How well do first-principles methods describe K2Si2O5 (Cc)?

### Formation energy
| source | value | notes |
|---|---|---|
| r2SCAN meta-GGA | -2.735 eV/atom | calculated |
| PET-OMATPES (a learned potential that was trained on r2SCAN), at its own relaxed structure and not DFT's | -2.736 eV/atom | calculated |
| HSE06 hybrid DFT | -2.611 eV/atom | calculated |
| DFT (PBE) | -2.509 eV/atom | calculated |
| HSE06+D3 | -2.692 eV/atom | calculated |
| PBE0 | -2.618 eV/atom | calculated |
| PBE+D3 | -2.578 eV/atom | calculated |
| vdW-DF3-opt2 | -2.661 eV/atom | calculated |
| r2SCAN0 | -2.776 eV/atom | calculated |
| optB86b-vdW | -2.646 eV/atom | calculated |
| DFT (PBEsol) | -2.576 eV/atom | calculated |
| r2SCANh | -2.752 eV/atom | calculated |
| MACE-MPA-0 (a learned potential that was trained on PBE), at its own relaxed structure and not DFT's | -2.473 eV/atom | calculated |
| DFT-LDA | -2.826 eV/atom | calculated |
| expt. | -2508.7 kJ/mol, or -2.889 eV/atom | formation enthalpy, monoclinic, 298 K |

### Volume
| source | value | notes |
|---|---|---|
| DFT (PBE) | 16.05 Å³/atom | calculated |
| r2SCAN meta-GGA | 15.32 Å³/atom | calculated |
| HSEsol | 15.19 Å³/atom | calculated |
| PBE0 | 15.66 Å³/atom | calculated |
| vdW-DF2 | 15.94 Å³/atom | calculated |
| DFT (PBEsol) | 15.4 Å³/atom | calculated |
| MACE-MPA-0 (a learned potential that was trained on PBE), at its own relaxed structure and not DFT's | 16.09 Å³/atom | calculated |
| DFT-LDA | 14.59 Å³/atom | calculated |
| PET-MAD (a learned potential that was trained on r2SCAN), at its own relaxed structure and not DFT's | 15.28 Å³/atom | calculated |
| HSE06 hybrid DFT | 15.63 Å³/atom | calculated |
| r2SCANh | 15.26 Å³/atom | calculated |
| r2SCAN+rVV10 | 14.93 Å³/atom | calculated |
| PET-OMATPES (a learned potential that was trained on r2SCAN), at its own relaxed structure and not DFT's | 15.26 Å³/atom | calculated |
| revPBE+D3 | 15.33 Å³/atom | calculated |
| expt. | 15.15 Å³/atom | 150 K, diffraction |